First-principles data

Task: estimate the HSE06 result for the (110) surface of CaTiF6 [Fm-3m] (11.6 Å film).
Answer: average distance from each atom to its closest neighbor 1.908 angstrom, film thickness (nucleus to nucleus) 11.61 angstrom and shortest interatomic distance d_min 1.769 angstrom

Q: What does PBEsol give for the neutral point defect Xeᵢ in CaFeO₅Sb [#15] (32-atom cell, from the pure elements)?
A: The defect formation enthalpy ΔHf is 4.45 eV.

Q: What does HSE06 give for the neutral point defect V_{Ba} (14-fold site) in Ba₃Mg₄Sr [#123] (32-atom cell)?
A: The mean density of states in a window of roughly ±0.4 eV centred on EF is 0.886 states/eV per atom.

Q: What does BEEF-vdW give for BrCs₅H₄ [#12]?
A: The calculated smallest valence-to-conduction band gap at the same k-point is 3.066 eV.

Task: estimate the HISS result for the (100) surface of K₂PdS₂ [#55] (6.8 Å film).
Answer: IP 3.67 eV

Task: estimate the BEEF-vdW result for the (010) surface of SrCuMnSe3 [P21/m] (5.9 Å film).
Answer: magnetization M 0.67 μB per atom

Q: What does r2SCAN give for the point defect Se_{Te} in IPdTe [#131] (1 in 8) (remark: doubtful)?
A: The mean density of states in a window of roughly ±0.4 eV centred on EF is 0.427 states/eV per atom.

Q: What does HSE06 give for the (11-20) surface of PbSSeSn [#160] (4.2 Å film) (remark: doubtful: the cells may differ in a second way, such as a distortion that only some of them made, so their differences needn't come from the stated change)?
A: The calculated E_gap is 1.86 eV.

Task: estimate the HSE06 result for the (10-11) surface of Co5Ge3 [P63/mcm] (5.6 Å film).
Answer: magnetization M 1.09 μB per atom

Task: estimate the LDA result for the neutral point defect V_{P} (next to 2 Al, 1 Ga and 1 P) in AlGaP₂ [#10] (48-atom cell, from the pure elements) (remark: doubtful: it includes the strain energy of another functional's geometry).
Answer: defect formation enthalpy ΔHf 2.64 eV

Task: estimate the HSE06 result for scheelite-type CrO₄Sr.
Answer: calculated maximum gap around the Fermi energy 3.998 eV and calculated energy gap between occupied and unoccupied states 3.998 eV
As measured, CrO4Sr (P21/c) has a band gap of 2.44 eV (powder, UV-visible diffuse reflectance).

Q: What does MACE-MPA-0 (machine-learned potential) give for the (110) surface of PdNiCu [I4mm] (9.4 Å film)?
A: The surface energy per unit area is 1.60 J/m2.

Q: What does r2SCAN give for the point defect Zn_{Si} in A15 SiW₃ [#223] (1 in 8)?
A: The mean density of states in a window of roughly ±0.4 eV centred on EF is 0.407 states/eV per atom.

Q: What does r2SCAN+SOC give for the neutral point defect V_{Y} in Pd₅TeY [#123] (28-atom cell)?
A: The mean density of states in a window of roughly ±0.4 eV centred on EF is 0.367 states/eV per atom.

Q: What does PBEsol give for Ca₂InPd₂ [#15]?
A: The atomic volume is 22.3 Å³ per atom.

Q: What does HISS give for the point defect Pb_{In} in InNTi₄ [#11] (1 in 4)?
A: The mean density of states in a window of roughly ±0.4 eV centred on EF is 0.514 states/eV per atom.